LaNi12B6 (Cmc2_1) was studied in RPBE, where its total magnetic moment per atom equals 0.0 μB per atom.

Within G0W0@HSE06, Ba6BiB3S12 (P2_1/c) (lattice parameters and atomic positions from r2SCAN+rVV10) is found to have a calculated Eg^dir of 4.21 eV.

Within r²SCAN+rVV10, BaMgF4 (Cmc2_1) is found to have a length of lattice vector a of 4.119 angstrom, a length of lattice vector b of 14.309 angstrom and a lattice constant c of 5.776 angstrom. In the lab, BaMgF4 (Cmc21) shows a = 4.126, b = 14.518, c = 5.821 Å (orthorhombic BaZnF4 type, single crystal, Cmc21 setting, single-crystal diffraction data from literature, on the paper's own axes).

AuGa2 (Fm-3m) was studied in revPBE, where its bulk modulus B0 equals 62 GPa.

antifluorite Li2Te (Fm-3m) was studied in HSEsol, where its calculated Eg equals 3.1 eV.

Ca2InNbO6 (P21/c) was studied in BLYP, where its atomic volume equals 13 Å³ per atom. In experiments on it, the volume is 12.52 Å³/atom (diffraction).

Within BEEF-vdW, Na2Ti2As2O (I4/mmm) is found to have an atomic volume of 18 Å³ per atom.

NaH3Se2O6 (P21/c) (on the r2SCAN structure) was studied in evGW0, where its calculated Eg equals 7.7 eV. In the lab, it shows an optical gap of 4.9 eV (single crystal, 298 K, approximate value, optical absorption edge).